The V_Al defect in AlInMgTe4 (space group I-4, no. 82) was studied in HSE06 hybrid DFT, where its transition level ε(3+/2+) measured from the VBM equals 0.27 eV, its transition level ε(3+/2+) measured down from the CBM equals 1.91 eV, its transition level ε(2+/+) measured from the VBM equals 0.53 eV, its transition level ε(2+/+) measured down from the CBM equals 1.65 eV, its transition level ε(+/0) measured from the VBM equals 0.58 eV and its donor ionization energy (+/0) equals 1.60 eV. Li on Ca's site in Na2Ca3B5O8(SO4)2(OH)2Cl (space group C2/c) (site 4e at 0 0.39 0.25) was studied in DD-RSH-CAM (remark: further charges may be stable), where its acceptor ionization energy (0/-) equals 2.78 eV and its transition level ε(0/-) measured down from the CBM equals 7.26 eV. Within r2SCAN with HSE06 band edges, the V_As defect in sodium thioarsenite (Na3AsS3) (space group P213, no. 198) (at the allowed chemical potentials that minimize its formation energy) (remark: further charges may be stable) is found to have an energy of defect formation with the Fermi level at the gap centre of 1.21 eV. Within r2SCAN+U+rVV10, PtMn3O8 (space group R-3m, no. 166) is found to have an electron affinity E_EA of the free-standing monolayer of 6.18 eV, a M_tot (monolayer) of 9 μB per formula unit, a layer height h from lowest to highest nucleus of 1.93 Å, a strain ε of the layer when freed from the bulk of -0.3 %, a bulk interlayer spacing of 4.37 Å and a closest atomic contact between neighboring layers of 2.95 Å. Ga on Al's site in Ga7AlAs8 (space group F-43m) (in the growth that favours it most) was studied in r2SCAN with HSE06 band edges, where its energy of defect formation with the Fermi level at the gap centre equals -0.03 eV. Within r2SCAN with HSE06 band edges, the Mg_Li defect in HfLiRbS3 (space group Cmcm, no. 63) (at the allowed chemical potentials that minimize its formation energy) (remark: further charges may be stable) is found to have an energy of defect formation with the Fermi level at the gap centre of -0.44 eV. Within HSE06 hybrid DFT, Na_Sn-Na_Sn in tetragonal tin monoxide is found to have a binding energy (Fermi energy at the valence band edge, isolated defects minus complex) of -0.15 eV, a binding energy (Fermi energy at mid-gap, isolated defects minus complex) of -0.15 eV, a binding energy (Fermi energy at the conduction band edge, isolated defects minus complex) of -0.15 eV and a binding energy (neutral pair from neutral constituents, isolated defects minus complex) of -0.15 eV. Within r2SCAN meta-GGA, S on Si's site next to Zn on Si's site in diamond cubic Si (space group Fd-3m) (remark: at or just beyond a band edge in HSE06) is found to have an acceptor ionization energy (0/-) of 0.90 eV. Within DD-RSH-CAM, the Zn_Te defect in BeZn3Te4 (space group I-42m, no. 121) is found to have a transition level ε(-/2-) measured from the VBM of 2.16 eV and a transition level ε(-/2-) measured down from the CBM of 0.98 eV. Within r2SCAN with HSE06 band edges, the V_Al defect in AlGa3O6 (space group R-3, no. 148) is found to have a zero-phonon line for electron capture in charge state -2 of 2.70 eV, a relaxation energy E_rel (electron capture, initial charge -2) of 1.27 eV, a ⟨ħω⟩ (e⁻ capture, initial q = -2) of 62 meV, a lower bound on the Huang–Rhys factor S for electron capture in charge state -2 of 20.5, a classical ΔE_b for nonradiative electron capture at charge -2 of 0.40 eV and a PL band maximum ħω_max for radiative capture of a CBM electron in charge state -2 of 1.43 eV. Within r2SCAN meta-GGA, rock-salt cadmium sulfide(111) (space group Fm-3m, no. 225) (half a plane of S termination above Cd, from the bulk band edges) is found to have an E_vac − E_CBM of 6.01 eV. Experimentally, CdS (P63mc) has an electron affinity of 4.8 eV (single crystal, photoemission). B_Si-B_Si in zinc-blende silicon carbide was studied in r2SCAN meta-GGA, where its acceptor ionization energy (0/-) equals 0.66 eV and its transition level ε(-/2-) measured from the VBM equals 0.89 eV. Within HSE06 hybrid DFT, SnMnCs2Te4(010) (space group Fddd, no. 70) (2 Te termination above Cs2MnSn, from the bulk band edges) is found to have an ionization potential (IP) of 5.43 eV. The P_Si defect in Ac3Si2S8I (space group C2/c, no. 15) (at the allowed chemical potentials that minimize its formation energy) was studied in r2SCAN+rVV10 with HSE06 band edges (remark: further charges may be stable), where its energy of defect formation with the Fermi level at the gap centre equals 0.37 eV. Within HSE06 hybrid DFT, the Ni_Zn defect in BeZnSi2N4 (space group I-4, no. 82) is found to have a transition level ε(+/0) measured from the VBM of 1.06 eV, a donor ionization energy (+/0) of 3.72 eV, an acceptor ionization energy (0/-) of 3.59 eV and a transition level ε(0/-) measured down from the CBM of 1.20 eV. Within r2SCAN+rVV10 with HSE06 band edges, the Cr_Pd defect in PdGeO4 (space group C2/m, no. 12) (chemical potentials set by the host's decomposition products) is found to have a formation energy (charge +2, Fermi level at VBM) of -0.01 eV, a formation energy (charge +1, Fermi level at VBM) of 0.21 eV, a formation energy (charge 0, Fermi level at VBM) of 1.00 eV and a formation energy (charge -1, Fermi level at VBM) of 3.08 eV. The V_Zr defect in InAuZr (space group F-43m, no. 216) was studied in r2SCAN with HSE06 band edges, where its acceptor ionization energy (0/-) equals 0.19 eV and its transition level ε(0/-) measured down from the CBM equals 0.49 eV. Within r2SCAN+rVV10 with HSE06 band edges, the N_S defect in Al4CdSb4S (space group R3m, no. 160) is found to have an acceptor ionization energy (0/-) of 0.05 eV and a transition level ε(0/-) measured down from the CBM of 1.29 eV. Cu2AgPS4(010) (space group Pmn21, no. 31) (2 S termination above 2 Cu) was studied in r2SCAN meta-GGA, where its shift of the outer S atoms toward the vacuum, relative to the slab midplane equals 0.04 Å. Te vacancy in Ba5SnTe6 (space group C2/m) (site 4i at 0.26 0 0.74, in the growth that favours it most) was studied in r2SCAN+rVV10 with HSE06 band edges (remark: further charges may be stable), where its formation energy (charge +2, Fermi level at VBM) equals 0.07 eV, its formation energy (charge +1, Fermi level at VBM) equals 1.57 eV and its formation energy (charge 0, Fermi level at VBM) equals 3.39 eV. Within r2SCAN+rVV10, a neutral Mn vacancy in AgMn2InTe4 (space group I-42m) (Mn-rich) is found to have a formation energy E_f of 2.44 eV. Cr4YC4(130) (space group I4/m, no. 87) (Cr termination above CrC) was studied in r2SCAN meta-GGA, where its shift of the outer Cr atoms toward the vacuum, relative to the slab midplane equals -0.04 Å. Within HSE06 hybrid DFT, H_i-Mg_Hf in hafnium oxide (HfO2) (space group Pca21, no. 29) (remark: the host may rearrange around Mg_Hf–H_i(+1)) is found to have a metastable transition level ε(+/0) measured from the VBM of 1.16 eV and a metastable donor ionization energy (+/0) of 4.92 eV. The C_O defect in La3BO3N2 (space group Pnma, no. 62) (4c site (0.4, 0.25, 0.42), most favorable growth conditions for this defect) was studied in r2SCAN with HSE06 band edges, where its formation energy (charge +2, Fermi level at VBM) equals 0.23 eV, its formation energy (charge +1, Fermi level at VBM) equals 0.85 eV, its formation energy (charge 0, Fermi level at VBM) equals 2.19 eV, its formation energy (charge -1, Fermi level at VBM) equals 3.59 eV and its formation energy (charge -2, Fermi level at VBM) equals 5.58 eV. The Te_Se defect in SnAg2TeSe2 (space group Cmc21, no. 36) (at the allowed chemical potentials that minimize its formation energy) was studied in r2SCAN+rVV10 with HSE06 band edges, where its energy of defect formation with the Fermi level at the gap centre equals -0.01 eV. Within r2SCAN meta-GGA, the V_Y[0] defect in Cu3RuY4 (space group P4/mmm, no. 123) (Wyckoff position 2g (0, 0, 0.37), Y-rich limit) is found to have a formation energy E_f of 2.02 eV. The Fe_V defect in zircon-type bismuth vanadate was studied in r2SCAN with HSE06 band edges (remark: further charges may be stable), where its number of unpaired electrons in the +2 charge state equals 1, its number of unpaired electrons in the +1 charge state equals 2, its number of unpaired electrons in the -2 charge state equals 5 and its number of unpaired electrons in the -3 charge state equals 4. The V_Rh defect in RhPSe (space group P213, no. 198) was studied in r2SCAN with HSE06 band edges (remark: further charges may be stable), where its zero-phonon line (ZPL) for hole capture at q = -1 equals 0.98 eV, its reorganisation energy λ for hole capture by a centre of charge -1 equals 0.13 eV, its ⟨ħω⟩ (h⁺ capture, initial q = -1) equals 30 meV, its lower-bound Huang-Rhys factor for capture of a hole by the defect with charge -1 equals 4.2, its crossing-point barrier for nonradiative multiphonon hole capture by the center in charge state -1 equals 1.40 eV and its vertical emission energy for radiative hole capture by the -1 state equals 0.85 eV. Zn5Te4Se (space group P3m1, no. 156) was studied in r2SCAN+rVV10, where its minimum zinc–selenium bond distance d_min equals 2.45 Å and its minimum zinc–tellurium bond distance d_min equals 2.61 Å. Within r2SCAN meta-GGA, BaPtP2O8(11-2) (space group C2/m, no. 12) (O termination above O and O) is found to have a shift of the outer O atoms toward the vacuum, relative to the slab midplane of -0.14 Å. L12 SnPt3(110) (2 Pt termination above PtSn) was studied in r2SCAN meta-GGA, where its vacuum work function equals 4.89 eV. HfKS2F (space group P21/m, no. 11) was studied in r2SCAN meta-GGA, where its mean atomic volume equals 22.9 Å³ per atom.